DFT results

ordered Mg0.25Zn0.75O (space group Pmm2), N incorporated on the O sublattice (N_O) (next to 1 Mg and 3 Zn), 1 out of 16
functional: PBE
calculated widest gap near the Fermi level: 0.724 eV
calculated gap between filled and empty levels: 0.078 eV
observed: Mg0.25Zn0.75O (alloy, wurtzite, P63mc): band gap 3.8 eV (film, 300 K, optical absorption)

ordered Hf0.5Ti0.5O2 (space group Pc), neutral H at an interstitial site (H_i), 24-site supercell
functional: HSE06
calculated widest gap near the Fermi level: 3.111 eV
calculated gap between filled and empty levels: 1.477 eV
net spin moment of the cell: 1 μB
largest spin moment on one atom: 0.619 μB
observed: Hf0.5Ti0.5O2 (orthorhombic, Pbcn): optical gap 3.42 eV (film, as deposited, indirect allowed transition, XPS Hf:Ti 0.48:0.52, optical absorption)

ordered Mg0.5Zn0.5O (space group P-6m2), N incorporated on the O sublattice (N_O) (next to 3 Mg and 2 Zn), x_N = 12.5%
functional: PBE
calculated widest gap near the Fermi level: 0.749 eV
calculated gap between filled and empty levels: 0.000 eV
observed: Mg0.5Zn0.5O (alloy, P63mc): band gap 4.5 eV (film)

spinel germanium nitride
functional: B3LYP
calculated widest gap near the Fermi level: 3.572 eV
calculated gap between filled and empty levels: 3.572 eV

ordered Ge1.5Si1.5N4 (space group Cc), Bi incorporated on the Ge sublattice (Bi_Ge) (site 3 of 3), 1 out of 6
functional: PBEsol
remark: doubtful: the moment doesn't fit the electron count, so bands are partly filled on this k-mesh
calculated widest gap near the Fermi level: 1.205 eV
calculated gap between filled and empty levels: 0.000 eV

selenium (Se) (space group P3_121), neutral Li at an interstitial site (Li_i), -1% biaxial strain in the (0001) plane, 27-atom supercell
functional: PBEsol
calculated widest gap near the Fermi level: 0.237 eV
calculated gap between filled and empty levels: 0.000 eV
observed: undoped Se (P3121): band gap 1.79 eV

TiSnS4 (space group P3m1)
functional: PBE0
calculated widest gap near the Fermi level: 1.851 eV
calculated gap between filled and empty levels: 1.851 eV

CdInAlO4 (space group R3m)
functional: PBEsol0
calculated widest gap near the Fermi level: 3.191 eV
calculated gap between filled and empty levels: 3.191 eV